Simulation summary

1. CaCu2O3 (Pmmn, no. 59): r2SCAN+U+rVV10 lowest optical vibration 80 cm⁻¹
2. ScBe6C4 (R-3m, no. 166): r²SCAN resistivity at 300 K of a square wire 8 nm wide in r2SCAN 28.2 μΩ cm
3. CuGe2(100) surface (Fm-3m, no. 225): r²SCAN work function 4.3 eV
4. MgV4O9 (P4/n, no. 85): derived from displacements and Berry phases for the dielectric response (r2SCAN+U) lowest polar vibration 166 cm⁻¹
5. Ba3AlSb3 (Cmce, no. 64): an optimally tuned hybrid with spin-orbit coupling calculated band gap 1.0 eV
6. CdZnO2 (Pna21, no. 33): a switching path (energies and Berry phases in r2SCAN) ideal switching field 16.2 MV/cm
7. NiSc4N3 (Cmcm): r²SCAN phonon-limited resistivity at 300 K along the best direction 15.67 μΩ cm
8. Y2Mo3O12 (yttrium molybdate) (R-3c, no. 167): r²SCAN calculated least direct gap 4.46 eV
9. BaNd3CuTe4 (R3m): r²SCAN volume 32 Å³/atom
10. Co (cobalt metal) (Fm-3m, no. 225), (111)-oriented surface: r²SCAN work function 5.1 eV; vs experiment: Co (fcc, Fm-3m): work function 5 eV
11. Au2SbAsTe2 (Cc, no. 9), temperature: 600, bands: hse06, carriers: holes, doping: 19: AMSET without the carriers' screening of phonons (r2SCAN's bands fitted to HSE06's, with spin-orbit coupling) rate at which polar phonons scatter holes in the pure crystal at 600 K 14.1 per ps, Seebeck coefficient with 10¹⁹ holes per cm³ at 600 K by AMSET 417 μV/K
12. MgAl2SiP4 (I-4, no. 82): HSE calculated least direct gap 2.06 eV
13. Cs2MgHgBr6(210) surface (Fm-3m, no. 225), alt. termination: r2SCAN+rVV10 (remark: perhaps lowered by a distortion) surface energy 0.3 J/m2
14. Tl4CdNb2O8 (P-1, no. 2): HSE calculated least direct gap 3.42 eV, calculated band gap with spin-orbit coupling 3.34 eV, density 6.26 g/cm³, energy above competing phases 23 meV/atom
15. Ca6Sn2NF (Fm-3m, no. 225): perturbation theory (r2SCAN) electronic permittivity, as AMSET was given it 14.4
16. Bi3Ni2TaO9 (P21/c, no. 14): r2SCAN+U volume 13 Å³/atom
17. NaLiZnTe2 (P3m1): r²SCAN largest coupling of a longitudinal thickness vibration 2.2 %, largest longitudinal piezoelectric strain coefficient 11.8 pC/N, largest longitudinal piezoelectric stress coefficient 0.30 C/m², largest transverse coefficient e31,f of a clamped film 0.24 C/m², largest longitudinal piezoelectric voltage coefficient 112.8 mV m/N, largest harvesting figure e31,f²/ε 0.5 GPa
18. TbRh3B2 (P6/mmm, no. 191): r2SCAN+rVV10 shear modulus 117 GPa, Young's modulus 302 GPa
19. Cu3Se4 (Amm2, no. 38): r²SCAN formation energy -0.1 eV/atom
20. calcium monoaluminate-II: r²SCAN volume 12 Å³/atom; vs experiment: volume 12.76 Å³/atom (diffraction)
21. Hg2Ta3Se6 (Pc): r2SCAN+rVV10 calculated band gap 0.0 eV
22. LuGaO3 (P21/c, no. 14): r2SCANh volume 13 Å³/atom
23. FeRh15O24 (Pc): r2SCAN+U volume 10 Å³/atom
24. Si13F42 (Pm, no. 6): HSE net magnetic moment 0.0 μB/atom
25. Be2ThGeN4 (I-42m): r²SCAN volume 11 Å³/atom
26. ζ-V4C3: GGA-PBEsol phonon-limited resistivity at 300 K 29 μΩ cm
27. ThRhSn (P-62m), (11-21) surface: r2SCAN+rVV10 surface energy 1.4 J/m2
28. Sb4Te2Se (R-3m), temperature: 300: r2SCAN+rVV10 share of the heat-carrying phonons' scattering that is by four-phonon collisions at 300 K by the Boltzmann equation in r2SCAN 17.4 %, free path beyond which half of the heat is carried at 300 K by the Boltzmann equation in r2SCAN 9.1 nm
29. Cu2SiTe3 (Pnnm, no. 58): HSE net magnetic moment 0.0 μB/atom
30. Li2Be2AsP (P4/nmm, no. 129): HSE calculated band gap 1.5 eV
31. beta-Y2Si2O7 (C2/m), temperature: 300: r²SCAN lattice thermal conductivity along c at 300 K by the Boltzmann equation in r2SCAN 8.37 W/(m K); vs experiment: thermal conductivity 6.5 W/(m K) (polycrystal, 295 K, TDTR on single grains)
32. TlCaF3 (R3c): r²SCAN formation energy -3.3 eV/atom